First-principles data

With r2SCAN, we obtain for Ti3AlN4 (No. 221) a K_0 of 286 GPa.

With PBEsol, we obtain for Lu2Mn3NiSn4 (C222) (on the lattice of Lu2Mn3NiGe4) a lowest optical-branch frequency at the BZ center (negative for an imaginary mode) of -59.44 cm^-1.

With r2SCAN, we obtain for ordered BaZr0.5Ti0.5O3 (No. 225) a calculated VBM–CBM gap of 2.81 eV. As measured, BaZr0.5Ti0.5O3 (alloy, Pm-3m) has a band gap of 3.3 eV (diffuse reflectance).

Calculations on Lu2PdAg (No. 123) with HSE06 (remark: without LO-TO splitting) yield a highest phonon wavenumber at q = 0 (without LO–TO splitting) of 122 cm^-1.

Calculations on CdHg2S2Se (C2) with PBEsol yield a v_t (polycrystal) of 1.392 km s⁻¹ and a θ_D from the mean sound velocity of 161.1 K.

Calculations on InScO2 (C2/m) with MACE-MPA-0 (machine-learned potential) yield a highest Γ-point phonon frequency of the simulation cell of 487.7 cm^-1.

With EAM (force field), we obtain for Ti4Fe (No. 87) (+0.8% biaxial strain in the (001) plane) a lowest optical-branch frequency at the BZ center (negative for an imaginary mode) of 139.3 cm^-1.

Calculations on Sr2CoAuC (No. 123) with PBEsol yield an elastic stiffness c33 of 274.7 GPa, an elastic stiffness c44 of 17.96 GPa, a Hill-averaged Poisson ratio of 0.285, a longitudinal wave velocity of the polycrystalline aggregate of 4.067 km s⁻¹, a v_t (polycrystal) of 2.231 km s⁻¹ and a θ_D from the mean sound velocity of 268.7 K.

Calculations on Cu2ZnTiS4 (No. 121) with PBEsol yield an electron effective mass m* of 1.07 m₀.

With PBEsol, we obtain for ordered Mg0.25Hg0.75Se0.25Te0.75 (No. 38) a cell volume per atom of 32.7 Å³ per atom.

With r2SCAN, we obtain for Cd5HgSe4Te2 (No. 156) (+4.5% uniaxial strain along [11-20], other dimensions held) a strain-induced change in total energy of 12.19 meV atom⁻¹ and a σ (uniaxial, tension positive) of 2.709 GPa.

With HSEsol, we obtain for B2PSb (No. 160) (+3% biaxial strain in the (0001) plane) a calculated VBM–CBM gap of 1.09 eV.

With HSE12, we obtain for LaAlIn2O6 (No. 148) a calculated VBM–CBM gap of 4.57 eV.

Calculations on SrCa3Ag6In2 (R3m) with PET-MAD-S 1.6 (machine-learned potential) yield a lowest optical-branch frequency at the BZ center (negative for an imaginary mode) of 48.79 cm^-1.

Calculations on Ga2S3 (No. 70) with r²SCAN+D3(BJ) (remark: doubtful) yield an ε_∞ (isotropic average) of 8.228 and a static refractive index n(0) averaged over directions of 2.868. In experiments on Ga2S3 (γ, F-43m), the electronic permittivity is 5.8 (298 K, infrared reflectivity).

Calculations on SnGe4C (P3m1) with HSE12 yield a calculated VBM–CBM gap of 0.00 eV.

With r2SCAN, we obtain for HgZn3S3Te (R3m) (+1.6% uniaxial strain along [1-100]) a lowest optical-branch frequency at the BZ center (negative for an imaginary mode) of 10.75 cm^-1.

With r²SCAN+SOC, we obtain for Cu2Ir (No. 63) a cell volume per atom of 12.6 Å³ per atom.

With HSE06, we obtain for AgHf2Ti (No. 123) a mean density of states in a window of roughly ±0.2 eV centred on E_F of 0.502 states/eV per atom, a mean Fermi speed of 2.847 10⁵ m/s, a Hill shear modulus of 58.41 GPa, a Hill Young's modulus E_H of 149.4 GPa, an elastic stiffness c11 of 198.1 GPa and an elastic stiffness c12 of 42.74 GPa.

With PBEsol, we obtain for cubic diamond (C) (+2.4% uniaxial strain along [111]) a static dielectric constant ε_0 of 5.8. As measured, unstrained C (diamond, Fd-3m) has a static permittivity of 5.7 (CVD).

With WC, we obtain for CaPbSe2 (No. 166) (remark: doubtful: it includes the strain energy of another functional's geometry) an E_f of -1.27 eV/atom.

With PBEsol, we obtain for ordered Sc0.25Ga0.5Al0.25N (No. 65) (+3% biaxial strain in the (010) plane) a calculated VBM–CBM gap of 0.35 eV.

Calculations on Ge3C (P3m1) (-2.4% biaxial strain in the (10-10) plane) with r2SCAN (remark: doubtful) yield a directionally averaged resistivity–mean free path product of 43.80 10⁻¹⁶ Ω m².

With HSE06, we obtain for NbMo3Ru4 (No. 187) a cell volume per atom of 14.5 Å³ per atom.